According to r2SCAN+rVV10, SnNbF6 (C2/m) has a volume of 13.6 Å³ per atom.
When Ga2O3 (C2/m) is measured, the volume is 10.44 Å³/atom (273 K, diffraction). At the r2SCAN level, alpha-gallium sesquioxide (R3̄c, no. 167) shows a volume of 9.6 Å³ per atom.